First-principles data

Calculations on Mn2P2S3Se3 (#146) (+3% biaxial strain in the (0001) plane, other dimensions held) with vdW-DF-cx yield a largest on-site spin moment of 4.292 Bohr magnetons. Experiment gives unstrained MnPS1.5Se1.5 (alloy, layered rhombohedral, MnPSe3 type, R-3) an ordered moment of 4.37 μB (for Mn, 15 K, neutron magnetic PDF). With r2SCAN+rVV10, we obtain for AgCrS2 (R3m) a largest on-site spin moment of 3.039 Bohr magnetons. Experiment gives AgCrS2 (R3m) an ordered moment of 2.66 μB (for Cr, at 1.5 K, by neutron diffraction, on a powder). Calculations on CoNiTi2O6 (#146) with DFT (PBEsol) (remark: not the ground state) yield a largest on-site spin moment of 2.379 Bohr magnetons. Calculations on Li2MnSeO6 (#34) with r2SCAN meta-GGA yield a largest on-site spin moment of 2.840 Bohr magnetons. With r2SCAN meta-GGA, we obtain for Ni2Te3O8 (C2/c) a largest on-site spin moment of 1.680 Bohr magnetons. With DFT-LDA, we obtain for MnGeO3 (#161) (-3.6% biaxial strain in the (0001) plane) a largest on-site spin moment of 4.640 Bohr magnetons. Measurements on unstrained MnGeO3 (orthopyroxene (enstatite type), Pbca) find an ordered moment of 4.37 μB (for Mn, 1.1 K, first Mn sublattice, neutron diffraction). With r2SCAN meta-GGA, we obtain for LiNiInF6 (#163) a largest on-site spin moment of 1.780 Bohr magnetons. With PBE+U, we obtain for Li2FeCrF7 (#44) a largest on-site spin moment of 3.780 Bohr magnetons. With PBE+U, we obtain for In2CrFe3O9 (Ama2) a largest on-site spin moment of 4.250 Bohr magnetons. With PBE+U, we obtain for KMn3TaO9 (#31) a largest on-site spin moment of 3.340 Bohr magnetons. With PBE+U, we obtain for Mn2BiSb2O7 (Cmc21) a largest on-site spin moment of 4.410 Bohr magnetons. With r2SCAN meta-GGA, we obtain for LiV2O5 (#31) a largest on-site spin moment of 0.930 Bohr magnetons. Calculations on Ag14Co2O9 (P-3) with r2SCAN meta-GGA yield a largest on-site spin moment of 2.730 Bohr magnetons. Calculations on KRbMn2F6 (#225) with DFT (PBE) yield a largest on-site spin moment of 4.404 Bohr magnetons. Calculations on Ba2CoCuO6 (#164) with DFT (PBEsol) (remark: doubtful) yield a largest on-site spin moment of 0.000 Bohr magnetons. Calculations on Cu4Co6SO12 (#42) with PBE+U yield a largest on-site spin moment of 2.810 Bohr magnetons. Calculations on LiBaTiH6 (F-43m) with HSE06 hybrid DFT yield a largest on-site spin moment of 0.788 Bohr magnetons. Calculations on Mn2BiBr (#156) with DFT-LDA yield a largest on-site spin moment of 3.707 Bohr magnetons. Calculations on TlVW2O8 (Imma) with r2SCAN meta-GGA yield a largest on-site spin moment of 1.780 Bohr magnetons. Calculations on Sn7CuO8 (#8) with vdW-DF-C09 (remark: doubtful: the run may have ended in a false, metastable or unconverged electronic or spin state) yield a largest on-site spin moment of 0.000 Bohr magnetons. With DFT (PBE), we obtain for Li2NiW2O8 (#2) (+1% biaxial strain in the (010) plane) a largest on-site spin moment of 1.574 Bohr magnetons, a strain energy per atom of 1.184 meV/atom and an average of the two in-plane principal stresses (tension taken as positive) of 2.112 GPa. As measured, unstrained Li2NiW2O8 (triclinic, P-1) has an ordered moment of 1.8 μB (for Ni, 1.5 K, neutron powder diffraction). Calculations on Hf3Co3Ge2Si (#189) with DFT (PBEsol) (remark: doubtful) yield a largest on-site spin moment of 0.145 Bohr magnetons. With DFT-LDA, we obtain for Cr2O3 (#167) (-2.25% uniaxial strain along [0001], other dimensions held) a largest on-site spin moment of 2.654 Bohr magnetons. As measured, unstrained Cr2O3 (corundum, R-3c) has an ordered moment of 2.76 μB (for Cr, extrapolated to 0 K). With DFT-LDA, we obtain for a freestanding sheet of CoC2N2S2 a largest on-site spin moment of 0.697 Bohr magnetons. With DFT (PBE), we obtain for Hf6Co8Ni8P7 (Fm-3m) a largest on-site spin moment of 0.000 Bohr magnetons. With PBE+U, we obtain for MnGe2Cr2O6 (#58) a largest on-site spin moment of 4.610 Bohr magnetons. Calculations on PtCo3SnS2 (#166) with RPBE yield a largest on-site spin moment of 0.841 Bohr magnetons. With PBE+U, we obtain for Ba2Fe7Cd3O14 (#12) a largest on-site spin moment of 4.270 Bohr magnetons. Calculations on NaTmO2 (I41/amd) (+3% biaxial strain in the (001) plane) with r2SCAN meta-GGA yield a largest on-site spin moment of 1.894 Bohr magnetons. Calculations on a freestanding sheet of VSeTe (+3% uniaxial strain along a shortest lattice vector) with r2SCAN+rVV10 yield a largest on-site spin moment of 1.265 Bohr magnetons, a strain energy per atom of 6.201 meV/atom and a uniaxial stress (tension positive) of 1.858 N/m. Calculations on WVS4 (#187) with HSE06 hybrid DFT yield a largest on-site spin moment of 1.127 Bohr magnetons. With SCAN, we obtain for Gd2O2Se (P-3m1) a largest on-site spin moment of 6.838 Bohr magnetons.